[DFT-LDA] ordered In₀.₅Ga₀.₅Te (I222), at 2 GPa: volume = 26 Å³ per atom
[r²SCAN+D3(BJ)] InN₃Sc₂ (P3̄m1), -2% biaxial strain in the (10-10) plane (remark: doubtful): electron effective mass = 0.55 electron masses
[DFT (PBEsol)] cubic strontium titanate: shear modulus (Hill average) = 117.5 GPa, Young's modulus (Hill average) = 290.9 GPa, elastic constant C11 = 348.9 GPa, elastic constant C12 = 103.2 GPa, elastic constant C44 = 114.0 GPa, Poisson's ratio (Hill average) = 0.238; vs experimental value: shear modulus = 117 GPa (perovskite, isotropic aggregate), Young's modulus = 285 GPa, C11 = 318.1 GPa (cubic, single crystal), C12 = 102.5 GPa (cubic, single crystal), C44 = 121.5 GPa (single crystal, 300 K), Poisson's ratio = 0.23
[DFT (PBEsol)] Ge₂IrNiPd₂ (P4̄m2), +1.2% uniaxial strain along [100]: density of states within about 0.2 eV of the Fermi level = 0.377 states/eV per atom, energy relative to the unstrained cell = 0.585 meV/atom, uniaxial stress, positive in tension = 1.194 GPa
[MACE-MPA-0 (machine-learned potential)] ordered Sc₀.₅In₀.₅N (R3̄m): lowest optical phonon at the zone centre (negative if imaginary) = 93.12 cm⁻¹
[DFT (PBEsol)] S₂Se₂SnTi, 2D sheet, on the lattice of HfSnS2Se2: density of states within about 0.2 eV of the Fermi level = 0.196 states/eV per atom
[DFT (PBEsol)] L12 AuCu₃, at 8 GPa: calculated band gap = 0.0 eV; vs experimental value: AuCu3 (Pm-3m) at ambient pressure: band gap = 0 eV (a metal, no gap)
[HSE06@PBE] CsMgF3 (Pm-3m): calculated band gap = 9.1 eV
[PET-MAD-S 1.6 (machine-learned potential)] Cu₂HfSi₄Y (P4mm): lowest optical phonon at the zone centre (negative if imaginary) = 117.1 cm⁻¹
[DFT (PBE)] Ni5Zn2Al3 (P4/mmm), +2% biaxial strain in the (100) plane, other dimensions held: mean distance to the nearest neighbour = 2.524 Å, shortest distance from Zn to its first shell of neighbours = 2.550 Å, longest distance from Zn to its first shell of neighbours = 3.046 Å
[DFT (PBE)] MgCd3Zn3O7 (Cm), -1.6% uniaxial strain along [001]: lattice constant a = 14.93 Å, lattice constant b = 3.415 Å, lattice constant c = 8.270 Å, density = 5.653 g/cm³, mean distance to the nearest neighbour = 2.053 Å, shortest distance from Zn to its first shell of neighbours = 1.985 Å
[HSE06 hybrid DFT] Sc2AlGaO6 (R3): calculated smallest direct gap = 6.224 eV